[HSE06] Na₆Cs₃SbAs₂O₁₂ (I222, #23), +1.5% [010]/[001] shear strain: calculated band-gap energy = 4.63 eV
[vdW-DF-cx] C₇H₄NiO₂S₇ (C2/c, #15), pressurized to 4 GPa: mean atomic volume = 12.3 Å³/atom; vs observed: C7H4NiO2S7 (C2/c) at ambient pressure: volume 15.38 Å³/atom (diffraction)
[r2SCAN+rVV10] SnRuLa (P4/nmm, #129): DOS within ~0.2 eV of EF = 0.937 states/eV per atom
[PBEsol] GaY₂CdO (P4/mmm, #123): formation enthalpy = -1.20 eV/atom
[PBEsol] Sr3GeS (Pm-3m): mean atomic volume = 33.9 Å³/atom
[r2SCANh] FeY₂BiO₆ (R3, #146) (remark: not the ground state): calculated band-gap energy = 2.43 eV
[PBEsol] Co₂Ir (Fd3̄m, #227) (remark: without LO-TO splitting): highest optical phonon frequency at Γ = 419 cm-1
[HSE06] Al₂Mn₃PdZr₂ (P3m1, #156), -1.6% isotropic strain within the (101̄0) plane: calculated band-gap energy = 0.00 eV